First-principles data

We ran HSE on Ca3Ga2O6 (calcium gallium oxide) (space group P21/c) and found that its theoretical band gap E_g is 4.37 eV.
When Ruddlesden-Popper SrLa2Al2O7 is calculated with HSE, the theoretical band gap E_g is 4.48 eV.
When RbCr3O8 (rubidium chromium oxide) (space group C2/m) is calculated with HSE, the theoretical band gap E_g is 3.20 eV.
We ran DD-RSH-CAM with spin-orbit coupling on InAsSe (space group Pnma) and found that its theoretical band gap E_g is 1.46 eV.
We ran r2SCAN+rVV10 on stannite Cu2CdSiTe4 and found that its theoretical band gap E_g is 0.75 eV.
We ran HSE on InAsS3 (space group Cmc21) and found that its theoretical band gap E_g is 1.52 eV.
When Zr2CuSi (zirconium copper silicide) (space group P21/m) is calculated with r²SCAN, the theoretical band gap E_g is 0.00 eV.
When rhombohedral Cr2S3 (space group R-3) is calculated with HSE, the theoretical band gap E_g is 1.34 eV. In the lab, it shows a band gap of 0.98 eV (powder, UV-Vis absorption).
When ordered Mg0.25Cd0.25Zn0.5Se (space group I-42m) is calculated with HSE, the theoretical band gap E_g is 2.38 eV.
We ran HSE on AlGeSe (space group R-3m) and found that its theoretical band gap E_g is 1.34 eV.
We ran HSE on Ag2CdSiTe3Se (space group P1) and found that its theoretical band gap E_g is 1.49 eV.
We ran HSE on SrTi2Nb2O6 (space group P4/mmm) and found that its theoretical band gap E_g is 0.00 eV.
When RbScS2 (space group R-3m) is calculated with HSE, the theoretical band gap E_g is 2.80 eV.
When ordered ZnSiAs0.5P1.5 (space group C2) is calculated with DD-RSH-CAM with spin-orbit coupling, the theoretical band gap E_g is 1.91 eV.
We ran r²SCAN on V5Cr4Ru intermetallic (space group P4/mmm) (NSP calculation) and found that its theoretical band gap E_g is 0.00 eV.
We ran HSE on AgZn2InTe4 (space group I-4) and found that its theoretical band gap E_g is 1.34 eV.
When S2N2 (disulfur dinitride) (space group P21/c) is calculated with HSE, the theoretical band gap E_g is 3.57 eV.
We ran HSE on KAg2Cl3 (space group Immm) and found that its theoretical band gap E_g is 2.69 eV.
When chalcopyrite lithium gallium telluride (space group I-42d) is calculated with GW (G0W0 from HSE06), the theoretical band gap E_g is 3.11 eV. In the lab, it shows a band gap of 2.41 eV (chalcopyrite, single crystal, 298 K).
We ran HSE on BaThN2 (barium thorium nitride) (space group P63/mmc) and found that its theoretical band gap E_g is 1.24 eV.
When BaSiP2 (space group C2/c) is calculated with HSE, the theoretical band gap E_g is 1.41 eV.
We ran DD-RSH-CAM on Al2Si2O7 (space group C2/c) and found that its theoretical band gap E_g is 9.70 eV.
We ran HSE on K5Sc3F14 (potassium scandium fluoride) (space group P4/mnc) and found that its theoretical band gap E_g is 8.90 eV.
We ran HSE on Mg3Se2S (space group Cc) and found that its theoretical band gap E_g is 3.85 eV.